Simulation summary

compound	symmetry	case	experimental value	theory	theoretical E_gap [eV]
orthorhombic ordered RhAl₁.₅In₁.₅	Pmc2₁	at 6 GPa	-	DFT-LDA	0.0
FeGe2	P4/mmm	spins alternating (100) planes	FeGe2 (I4/mcm): band gap 0 eV (metallic, no gap)	DFT (r2SCAN)	0.0